SevenNet-l3i5 (machine-learned potential) gives cubic LaFeO3 [Pm-3m] a highest phonon frequency at q = 0 for the cell used in the calculation of 722.7 cm⁻¹. DFT-r2SCAN gives copper chromium diselenide [R3m, No. 160] (at 5 GPa) a V/N of 18.1 A^3/atom. Measurements on CuCrSe2 (R3m) at ambient pressure find a volume of 18.89 Å³/atom (diffraction).